Task: estimate the r²SCAN result for AlNbSc$_{2}$B$_{8}$ (space group No. 191).
Answer: V/N 9 Å^3/atom

Task: estimate the r²SCAN result for FePt15Sc16O56 (space group C2/m).
Answer: V/N 11 Å^3/atom

Task: estimate the r2SCAN+rVV10 result for ScAl2B6 (space group P6/mmm).
Answer: V/N 9 Å^3/atom

Task: estimate the r²SCAN result for Ag$_{8}$Y (space group No. 139).
Answer: V/N 19 Å^3/atom

Task: estimate the HSE06+D3 result for germanium(IV) selenide (GeSe$_{2}$) (space group No. 137).
Answer: V/N 24 Å^3/atom

Q: What does r²SCAN give for K3AuTe (space group Cmcm)?
A: The V/N is 40 Å^3/atom.

Task: estimate the HSE result for Sn$_{2}$TiO$_{4}$ (space group No. 135).
Answer: V/N 15 Å^3/atom

Q: What does r²SCAN give for Mg$_{26}$SiSe$_{27}$ (space group No. 225)?
A: The V/N is 21 Å^3/atom.

Q: What does r2SCAN+U+rVV10 give for MgO (space group Fm-3m)?
A: The V/N is 9 Å^3/atom.
In the lab, it shows a volume of 9.33 Å³/atom (298 K, diffraction).

Q: What does HSEsol give for HgCd3O4 (space group Pmn21)?
A: The V/N is 16 Å^3/atom.

Q: What does r2SCAN+rVV10 give for Al$_{5}$Ca$_{3}$Sr$_{4}$ (space group No. 194)?
A: The V/N is 31 Å^3/atom.

Task: estimate the r2SCAN+U result for CuGdO$_{3}$ (space group No. 167).
Answer: V/N 11 Å^3/atom